Simulation summary

Compound & Space group & System & Method & Remark & Volume [Å³/atom] & observed \\
\hline
Hg2Zn3S2Te3 & R3m & - & r2SCAN+rVV10 & - & 26.9 & - \\
Al1 Au2 Zr1 & P4/mmm & - & r²SCAN & - & 17.7 & - \\
As1 Ga1 In3 P1 Sb2 & Cm & (001) biaxial strain, ε = -0.5% & LDA & - & 28.2 & - \\
rock-salt GeSe & Fm-3m & - & r²SCAN & - & 22.2 & GeSe (Pnma): volume 22.91 Å³/atom (diffraction) \\
GeSi2 & Imma & +0.5% uniaxial strain along [010] & r²SCAN & - & 21.0 & - \\
Si1 Y1 Zn1 & I4$_1$md & - & r²SCAN & - & 19.6 & - \\
Ba2 O6 Pt1 Ti1 & Fm-3m & - & r2SCAN-L & - & 13.0 & - \\
Al1 Lu1 & Pm-3m & uniaxial [001] strain of -0.8% & r2SCAN+SOC & - & 21.2 & - \\
GeC & R-3m & -0.5% biaxial strain in the (0001) plane & SCAN+rVV10 & - & 12.1 & - \\
Zn2STe & I-42d & - & GGA-PBEsol & - & 23.2 & - \\
F6 Ni1 Sc1 & R-3 & under 3 GPa pressure & GGA-PBEsol & doubtful & 11.5 & - \\
monoclinic cobalt diarsenide & - & uniaxial [010] strain of +1% & PET-OMat-S (machine-learned potential) & - & 15.8 & unstrained CoAs2 (P21/c): volume 15.42 Å³/atom (diffraction) \\
CdZn5S4Te2 & P3m1 & - & SevenNet-0 (machine-learned potential) & - & 24.2 & - \\
LaNi3Cu2 & P6/mmm & -1.2% biaxial strain in the (0001) plane & GGA-PBEsol & - & 13.9 & - \\
ordered PbGe$_{0.25}$Sn$_{0.75}$ & Cmm2 & uniaxial [001] strain of +1.2% & r²SCAN & - & 37.0 & - \\
Ga2 In1 P3 & C222 & - & GGA-PBEsol & - & 21.8 & - \\
S1 Sc4 Se1 Te4 & Pm & - & BEEF-vdW & - & 29.7 & - \\
Ca3 Ga2 O6 & I4/mmm & under 9 GPa pressure & MACE-MPA-0 (machine-learned potential) & - & 12.0 & - \\
half-Heusler ScAuSn & F-43m & uniaxial [001] strain of -1% & PET-OMat-S (machine-learned potential) & - & 22.9 & unstrained ScAuSn (F-43m): volume 22.04 Å³/atom (diffraction) \\
Cd3 Ga1 In2 P3 Se3 & Cm & under 3 GPa pressure & LDA & - & 24.1 & - \\
Ag1 Al2 C2 Cl8 Cu1 O2 & P1 & uniaxial [010] strain of -0.75% & rVV10 & - & 23.4 & - \\
Ca1 La1 Ni1 & Cmcm & - & r2SCAN+rVV10 & - & 29.0 & - \\
Cd2Zn3S2Se3 & R3m & -2% biaxial strain in the (11-20) plane & r²SCAN & - & 23.2 & - \\
Ta2Nb7 & C2/m & -1% biaxial strain in the (100) plane & HSE06 & - & 17.8 & - \\
Cu1 Ni2 Sn1 & I4/mmm & - & rev-vdW-DF2 & - & 13.2 & Cu1 Ni2 Sn1 (Fm-3m): volume 13.05 Å³/atom (diffraction) \\
Heusler CrFe2Ga & Fm-3m & - & r2SCAN-L & - & 11.3 & volume 12.35 Å³/atom (diffraction) \\
La2ZnGa & Pmm2 & - & SOGGA & - & 24.0 & - \\
LiGePSe & R3m & - & r²SCAN & - & 21.5 & - \\
Be1 Cd2 O3 & Imm2 & (001) biaxial strain, ε = -2.4% & HSE06 & - & 12.1 & - \\
Ag1 Pt1 Zn2 & P4/mmm & - & WC & - & 14.5 & - \\
hexagonal InFeO$_3$ & P6$_3$/mmc & - & MACE-MPA-0 (machine-learned potential) & not the ground state & 12.4 & volume 11.67 Å³/atom (296 K, diffraction) \\
Au2 S2 Se2 Si1 Zn1 & C2 & - & MACE-MPA-0 (machine-learned potential) & doubtful: it relaxed to a cell whose proportions differ from the given one's by over 8% & 23.5 & - \\